Computed values

r²SCAN gives alpha-Fe a Debye temperature (elastic) of 435.5 K. In experiments on it, the Debye temperature is 464 K (α).
GGA-PBE predicts that AlGaP2 in P3m1 has a Debye temperature (elastic) of 467.8 K.
LDA predicts that Mg2CdHg2Se5 in I-4m2 has a Debye temperature (elastic) of 179.9 K.
SevenNet-0 (machine-learned potential) predicts that InGa5As3Sb3 in Cm has a Debye temperature (elastic) of 204.9 K.
r²SCAN predicts that D022 TiAl3 has a Debye temperature (elastic) of 697.7 K. In experiments on TiAl3 (I4/mmm), the Debye temperature is 681 K (single crystal, 295 K, from elastic constants, ultrasonic velocities).
SevenNet-l3i5 (machine-learned potential) predicts that CrTiCAs in R3m has a Debye temperature (elastic) of 458.2 K.
PET-OMAD-S (machine-learned potential) gives Sn2GeSi3N8 in Pm a Debye temperature (elastic) of 536.5 K.
GGA-PBEsol gives Zn2SeTe in R3m a Debye temperature (elastic) of 244.7 K.
GGA-PBE predicts that K5PS4Cl2 in Amm2 has a Debye temperature (elastic) of 195.1 K.
r²SCAN gives NiCo3 in Pm-3m a Debye temperature (elastic) of 476.6 K.
PET-OMat-S (machine-learned potential) gives SnGe5N8 in Pm a Debye temperature (elastic) of 505.3 K.
GGA-PBE predicts that SiSn in P6_3/mmc has a Debye temperature (elastic) of 237.4 K.
GGA-PBEsol gives TaRu2Co in P4/mmm a Debye temperature (elastic) of 444.8 K.
GGA-PBEsol gives Cd3MgSe3Te in P3m1 a Debye temperature (elastic) of 177.9 K.
PET-OMAD-S+D3(BJ) (machine-learned potential) gives BaCl2 in P-62m a Debye temperature (elastic) of 221.5 K.
GGA-PBEsol predicts that In3GaNAs3 in Pmm2 has a Debye temperature (elastic) of 257.9 K.
r²SCAN predicts that BaH2 in Pnma has a Debye temperature (elastic) of 261.4 K.
GGA-PBEsol predicts that Mg4TiSnO8 in P2/m has a Debye temperature (elastic) of 683.2 K.
GFN1-xTB (tight binding) gives TiSi3C4 in P3m1 a Debye temperature (elastic) of 767.2 K.
GGA-PBE gives CaCuO2 in P4/mmm a Debye temperature (elastic) of 542.8 K.
GGA-PBEsol gives Ge2N2O in Cmc2_1 a Debye temperature (elastic) of 496.8 K.
r²SCAN predicts that Ba2AlTaO6 in Fm-3m has a Debye temperature (elastic) of 527.7 K.
Tersoff (force field) gives GeSi9 in Imm2 a Debye temperature (elastic) of 540.0 K.
r²SCAN gives Ga3PAs2 in P3m1 a Debye temperature (elastic) of 378.7 K.